We ran PBE on Fe2AlB2 [Cmmm, no. 65] and found that its unit cell dimension a is 2.915 Å, its cell parameter along the b axis is 11.02 Å, its unit cell dimension c is 2.852 Å, its crystallographic density D_x is 5.810 g/cc, its ⟨d_NN⟩ is 2.011 Å and its shortest Al nearest-neighbour distance is 2.274 Å. In experiments on it, a = 2.924, b = 11.033, c = 2.87 Å (polycrystal, on the paper's own axes).